## Al2GaScN4 (space group Pm)
PBEsol results
calculated direct band gap: 3.060 eV

## ordered Sc0.5Al0.5N (space group R3m), ε = +3% along [0001], all other strain components zero
HSE06 results
calculated direct band gap: 4.433 eV

## ZnSnPb2Se4 (space group Pm), in the unit cell of Pb2SnZnS4
HISS results
calculated direct band gap: 1.784 eV

## CrRb3O3F3 (space group R3)
HISS results
calculated direct band gap: 4.956 eV
GH: 11.91 GPa
Young's modulus (Voigt–Reuss–Hill average): 31.71 GPa
stiffness matrix element C11: 49.10 GPa
stiffness matrix element C12: 26.41 GPa
stiffness matrix element C13: 21.98 GPa

## rhombohedral CuScO2, -3.6% strain applied along the [0001] axis
HSE06 results
calculated direct band gap: 3.659 eV
experiment: unstrained CuScO2 (3-layer polytype, R-3m): optical gap = 3.88 eV (powder, UV-vis absorption spectra)

## Al3InPSb3 (space group R3m)
DD-r2SCANH+SOC results
calculated direct band gap: 0.904 eV

## RhGaF6 (space group R-3)
r2SCAN0 results
calculated direct band gap: 5.468 eV

## wolframite-type MoZnO4
HSE06 results
calculated direct band gap: 3.771 eV
experiment: band gap = 3.17 eV (powder, diffuse reflectance)

## RuFeB2 (space group Imm2)
HISS results
remark: doubtful
calculated direct band gap: 1.624 eV

## NbAlO4 (space group Cmmm), ε = +3% along [100], all other strain components zero
SCAN+rVV10 results
calculated direct band gap: 1.739 eV

## Hf2PbCaO6 (space group Imm2)
B1WC results
calculated direct band gap: 4.617 eV

## CuLaO2 (space group P6_3/mmc)
HSE06 results
calculated direct band gap: 4.020 eV

## Cu3AsSe4 (space group I-42m), +0.8% uniaxial strain along [001]
HSE06 results
remark: doubtful
calculated direct band gap: 0.393 eV
experiment: unstrained Cu3AsSe4 (I-42m): band gap = 0.88 eV (298 K)

## CsNaTe (space group F-43m)
r²SCAN results
calculated direct band gap: 2.323 eV

## Mg2CaSb2 (space group P-3m1), +1% strain applied along the [11-20] axis
r²SCAN results
calculated direct band gap: 1.926 eV

## Zn2Hg2CdSe5 (space group R3m)
HISS+SOC results
calculated direct band gap: 1.038 eV
harmonic mean of the directional hole effective masses: 0.205 m_e

## Mg2ZnI6 (space group C2/m)
SCAN0 results
calculated direct band gap: 4.543 eV

## MgLiVO4 (space group Cmcm)
vdW-DF2 results
calculated direct band gap: 3.255 eV
experiment: band gap = 3.43 eV (powder, UV-Vis diffuse reflectance)

## BiPO4 (space group Cmcm)
DD-r2SCANH results
calculated direct band gap: 6.705 eV

## AlBN2 (space group Pmc2_1), (001) biaxial strain, ε = +1%
HSE06 results
calculated direct band gap: 5.936 eV

## ordered GaAs0.5Sb0.5 (space group P3m1), -1.2% strain applied along the [11-20] axis
HISS results
calculated direct band gap: 0.537 eV
ΔE vs. the undeformed cell: 1.544 meV atom⁻¹
stress along the uniaxial loading direction (positive for tension): -1.570 GPa
experiment: unstrained GaAs0.5Sb0.5 (alloy, F-43m): band gap = 0.81 eV

## zinc-blende AlP (space group F-43m)
r2SCANh results
calculated direct band gap: 4.505 eV
experiment: smallest direct gap = 3.62 eV

## ZnSr2O2I2 (space group C2/m)
r²SCAN results
calculated direct band gap: 4.046 eV

## MgSiSe3 (space group R-3)
r²SCAN results
calculated direct band gap: 1.402 eV